We ran r2SCAN on antiperovskite CFe₃Sn and found that its E_form is 0.17 eV atom⁻¹.

We ran r2SCAN+rVV10 on In₆MgPr (space group Fm3̄m) and found that its mass density is 7.00 g/cc, its energy above the convex hull of competing phases is 53 meV atom⁻¹ and its total density of states (TDOS) at EF is 0.45 per eV per atom.

When NiO₂Rb₃ (space group P3₁21) is calculated with r2SCAN, the mass density is 3.95 g/cc, the energy above the convex hull of competing phases is 15 meV atom⁻¹ and the atomization energy per atom is 3.20 eV atom⁻¹.

We ran r2SCAN+D4 on GeAsTe (space group P-3m1) and found that its computed electronic band gap is 0.00 eV.

We ran vdW-DF3-opt2 on YOCl (space group R-3m) and found that its exfoliation energy is 13.3 meV/Å^2.

When Ag₁₅Gd₄In₅ (space group R3m) is calculated with r2SCAN, the average volume per atom is 20.5 A^3/atom.

We ran r2SCAN on monoclinic FeNbO₄ (space group P2/c) and found that its average volume per atom is 11.3 A^3/atom. Measurements on FeNbO4 (P2/c) find a volume of 10.82 Å³/atom (diffraction).

When B₂HfIr₃ (space group P6/mmm) is calculated with r2SCAN, the E_form is -0.59 eV atom⁻¹.

We ran PBE on BrIZr (space group R3̄m) and found that its computed electronic band gap of an unsupported layer is 0.84 eV.

When S₅Sc₂Sr₂ (space group Cmcm) is calculated with r2SCAN+rVV10, the average volume per atom is 23.0 A^3/atom.

When NaFeCrO4 (space group Pc) is calculated with r2SCAN+U, the average volume per atom is 12.0 A^3/atom.

We ran r2SCAN on AuLaZn (space group Pnma) and found that its shear modulus of elasticity is 21 GPa and its modulus of elasticity in tension is 57 GPa.